NdCoAsO (P4/nmm): calculated and measured properties

### Lattice constant a
| source | value | notes |
|---|---|---|
| PBEsol | 3.889 Å | calculated |
| experiment | 3.965 Å | polycrystal, X-ray diffraction |
| experiment | 3.982 Å | tetragonal ZrCuSiAs type, 30 K, powder neutron diffraction |
| experiment | 3.982 Å | - |

### Band gap
| source | value | notes |
|---|---|---|
| PBEsol | 0.00 eV | calculated |
| PBEsol+U | 0.00 eV | calculated |
| HSE06 | 0.00 eV | calculated |
| v2-sregTM | 0.00 eV | calculated |
| PBEsol+SOC | 0.00 eV | calculated |
| r2SCAN | 0.00 eV | calculated |
| experiment | 0 eV | metallic, no gap |

### Bulk modulus
| source | value | notes |
|---|---|---|
| r2SCAN | 104 GPa | calculated |
| experiment | 111.2 GPa | powder, 300 K, synchrotron XRD in a diamond anvil cell to 23.6 GPa |

### Lattice constant c
| source | value | notes |
|---|---|---|
| PBEsol | 8.162 Å | calculated |
| experiment | 8.317 Å | - |
| experiment | 8.333 Å | tetragonal ZrCuSiAs type, 300 K, powder neutron diffraction |
| experiment | 8.277 Å | polycrystal, X-ray diffraction |